First-principles data

We ran PBEsol+DMFT at 600 K on triclinic Fe4MgO5 in #2 and found that its magnetic ions' share of the states at the poorer edge of the gap by DMFT, taken as 0 if there is no gap or a wide band sets it is 0.00 %.
When tetragonal AgBSe2 in #122 is calculated with r2SCAN, the density is 6.01 g/cm³, the energy above competing phases is 54 meV/atom and the cohesive energy is 3.66 eV/atom.
When Y5N4 in C2/c is calculated with r2SCAN, the net moment is 0.0 μB/atom.
When Mn2NiSi3 in P212121 is calculated with r2SCAN, the energy of formation is -0.4 eV/atom.
We ran r2SCAN on orthorhombic TiFeMn3N4 in #35 and found that its energy of formation is -0.5 eV/atom.
We ran r2SCAN on tetragonal SnAlCuGeAs4 in #82 and found that its net moment is 0.0 μB/atom.
We ran r2SCAN on tetragonal Al5Mn2(201) surface in #127 and found that its surface energy is 1.5 J/m2.
We ran PBEsol+DMFT at 600 K with a fixed double counting on trigonal Fe2NbC2 in #164 (double counting: fixed, bands: pbesol, kelvin: 600) and found that its magnetic ions' share of the states at the poorer edge of the gap by DMFT, taken as 0 if there is no gap or a wide band sets it is 0.00 %.
When W2MnB4 in Immm is calculated with PBEsol, the shear modulus is 173 GPa and the Young's modulus is 440 GPa.
When trigonal InSb2Se3 in #164 is calculated with r2SCAN+rVV10, the energy of formation is -0.4 eV/atom.
When VO2F in Cc is calculated with the RPA on two polymorphs (on r2SCAN's orbitals), the energy above the other structure by the RPA is -7 meV per atom.
We ran r2SCAN+rVV10 on monoclinic Bi2FeW in #8 and found that its largest atomic moment is 3.14 μB and its size of the spin polarisation at Fermi level is 17 %.
When BaZrNbSe5 in P1 is calculated with r2SCAN, the net moment is 0.0 μB/atom.
When orthorhombic HfScLaO5 in #55 is calculated with r2SCAN, the calculated least direct gap is 4.68 eV.
When trigonal Nb2Ti3Sb in #158 is calculated with r2SCAN, the density is 6.99 g/cm³, the energy above competing phases is 6 meV/atom, the cohesive energy is 5.20 eV/atom and the states at Fermi level is 0.94 per eV per atom.
We ran r2SCAN on tetragonal YPO4 in #88 and found that its bulk modulus is 171 GPa. When YPO4 (zircon, I41/amd) is measured, the bulk modulus is 149 GPa (300 K, synchrotron powder XRD).
We ran r2SCAN on orthorhombic CuHfSi in #62 and found that its density is 9.98 g/cm³, its cohesive energy is 5.61 eV/atom and its states at Fermi level is 0.39 per eV per atom.
When orthorhombic CoZr3C3 in #47 is calculated with PBEsol, the shear modulus is 134 GPa and the Young's modulus is 332 GPa.
We ran r2SCAN+rVV10 on tetragonal SnHgK2Te4 in #121 and found that its volume is 34 Å³/atom.
When VO2(M1) in #14 is calculated with r2SCAN+rVV10, the volume is 10 Å³/atom. Measurements on VO2 (P21/c) find a volume of 9.84 Å³/atom (diffraction).
We ran r2SCAN+rVV10 on monoclinic Nb2Cu3N3S in #7 and found that its net moment is 0.0 μB/atom.
When orthorhombic V2TiO6 in #58 is calculated with r2SCAN+U, the calculated band gap is 1.1 eV.
When tetragonal Li3PO4 in #121 is calculated with r2SCAN, the net moment is 0.0 μB/atom.
When hexagonal NiTmP in #194 is calculated with r2SCAN, the shear modulus is 72 GPa and the Young's modulus is 183 GPa.